ordered Zr0.5Hf0.5C (space group R-3m) by PET-OMAD-S (machine-learned potential) => average volume per atom 12.5 Å³ per atom
MgCdHgS3 (space group P3m1) by GGA-PBEsol => average volume per atom 24.2 Å³ per atom
G-phase Zr6Co16Ge7 by GGA-PBE => average volume per atom 13.3 Å³ per atom
CsCaBr3 (space group P63/mmc) by LAK => average volume per atom 37.2 Å³ per atom
Ba2OCl2 (space group Cmmm) by SevenNet-0+D3(BJ) (machine-learned potential) => average volume per atom 27.8 Å³ per atom
PbCaTi2O6 (space group P4/mmm), under 8 GPa by GGA-PBE => average volume per atom 11.6 Å³ per atom
ordered Cd0.5Zn0.5Se (space group P3m1), uniaxial [1-100] strain of -3% by Stillinger-Weber (force field) => average volume per atom 24.7 Å³ per atom
CrVO4 (space group Cmmm) by MACE-MPA-0 (machine-learned potential) => average volume per atom 10.2 Å³ per atom; vs observed: CrVO4 (Cmcm): volume = 11.38 Å³/atom (diffraction)
La5ScO9 (space group P3m1) by LDA => average volume per atom 14.8 Å³ per atom
HgZn2S3 (space group P3m1), (0001)-plane biaxial strain: +1% by GGA-PBEsol => average volume per atom 21.5 Å³ per atom
NaSnP (space group P63mc), (10-10)-plane biaxial strain: +1% by AM05 => average volume per atom 25.8 Å³ per atom
Zr2VRu3Si3 (space group Amm2), uniaxial [100] strain of -1.5% by PET-OMat-S (machine-learned potential) => average volume per atom 15.2 Å³ per atom
VMoAs2 (space group P3m1) by PET-OMat-S (machine-learned potential) => average volume per atom 15.8 Å³ per atom
ScInGa2O6 (space group P3m1), (0001)-plane biaxial strain: +1% by PET-OMat-S+D3(BJ) (machine-learned potential) => average volume per atom 11.9 Å³ per atom
LaIrSi3 (space group I4mm) by RPBE => average volume per atom 18.6 Å³ per atom; vs observed: volume = 18.04 Å³/atom (diffraction)
SiS2 (space group C2) by GGA-PBEsol => average volume per atom 25.6 Å³ per atom; vs observed: SiS2 (I-42d): volume = 21.34 Å³/atom (diffraction)
ordered Mg0.5Zn0.5In2O4 (space group F-43m), under 3 GPa by PET-OMat-S+D3(BJ) (machine-learned potential) => average volume per atom 12.7 Å³ per atom
NbS2F (space group Amm2) by GGA-PBEsol => average volume per atom 23.8 Å³ per atom
Sr2SnTiO6 (space group Fm-3m), at 5 GPa by GGA-PBE => average volume per atom 12.6 Å³ per atom
CsNaCl2 (space group Cmcm) by GGA-PBE => average volume per atom 32.4 Å³ per atom
Ru2Rh (space group C2/c) by r²SCAN => average volume per atom 13.6 Å³ per atom
PbAl2ZrO6 (space group I-42m) by r²SCAN => average volume per atom 10.3 Å³ per atom
Sr2SnNbO6 (space group P4/mmm) by r²SCAN => average volume per atom 13.4 Å³ per atom
ZrPt (space group Pm-3m) by PW91 => average volume per atom 18.9 Å³ per atom; vs observed: volume = 18.13 Å³/atom (diffraction)
Li16Ta2As8O (space group R-3) by MACE-MPA-0 (machine-learned potential) => average volume per atom 17.5 Å³ per atom
rhombohedral AgBiSe2 (space group R-3m), (11-20)-plane biaxial strain: -1.2% by SevenNet-0 (machine-learned potential) => average volume per atom 25.1 Å³ per atom; vs observed: unstrained AgBiSe2 (R-3m): volume = 24.77 Å³/atom (diffraction)
PdAu (space group R-3m) by EAM (force field) => average volume per atom 15.8 Å³ per atom
NiZn (space group R-3m), started as C2/m by WC => average volume per atom 11.6 Å³ per atom; vs observed: NiZn (Pm-3m): volume = 12.30 Å³/atom (diffraction)
tetragonal K2SnBr6 (space group P4/mnc), -1% uniaxial strain along [100] by MACE-MPA-0 (machine-learned potential) => average volume per atom 36.1 Å³ per atom
HfSiC2 (space group P3m1) by GGA-PBEsol => average volume per atom 12.7 Å³ per atom
Ti7NiSi8 (space group Cm) by PET-OMat-S (machine-learned potential) => average volume per atom 14.7 Å³ per atom
SrHfNi2Sb2 (space group R3m), uniaxial [1-100] strain of -2% by GGA-PBEsol => average volume per atom 21.3 Å³ per atom